Simulation summary

[r2SCAN] GeN₂Zr₃(101̄0) surface (P6₃/mmc): surface energy = 1.59 J/m²
[r2SCAN] AgInSeTe (I2₁2₁2₁): density = 5.76 g/cm³, energy above competing phases = 12 meV/atom, cohesive energy = 2.96 eV/atom
[r²SCAN+rVV10] GeLi₂Se₄Sr(101) surface (I4̄2m): surface energy = 0.62 J/m²
[r²SCAN+rVV10] monoclinic InNbO₄: energy of formation = -2.56 eV per atom
[r²SCAN+rVV10] Hf4Bi3Te (P4mm): shear modulus = 28 GPa, Young's modulus = 70 GPa
[evGW0 from r²SCAN] Ca₃GaN₃ (P6₃/m): least direct gap by evGW0 = 2.32 eV
[a learned potential, on slabs that it relaxed and DFT didn't] B₆Ni₂₁Sn₂ (Fm3̄m), face: (1 0 0): mean surface energy of the equilibrium shape, from slabs that a learned potential relaxed and DFT didn't = 2.55 J/m², share of the equilibrium shape on its main form of face, from slabs that a learned potential relaxed and DFT didn't = 33 %, flatness of the equilibrium shape, from slabs that a learned potential relaxed and DFT didn't = 1, elongation of the equilibrium shape, from slabs that a learned potential relaxed and DFT didn't = 1, sphericity of the equilibrium shape, from slabs that a learned potential relaxed and DFT didn't = 0.98, share of the equilibrium shape on {100}, from slabs that a learned potential relaxed and DFT didn't = 10 %
[r²SCAN+rVV10] Nb₃Ni (Fm3̄m): volume = 16.0 Å³ per atom
[r²SCAN+rVV10] PtTe(120) surface (P4₂/m): surface energy = 0.97 J/m²
[revTPSS] NbW₅ (Cmmm): volume = 15.9 Å³ per atom
[r2SCAN] Ba3Lu4O9 (R3): volume = 16.3 Å³ per atom [measured: volume = 16.24 Å³/atom (diffraction)]
[r2SCAN] inverse trirutile O₆V₂W, neutral vacant O site, O-rich: defect formation energy = 5.09 eV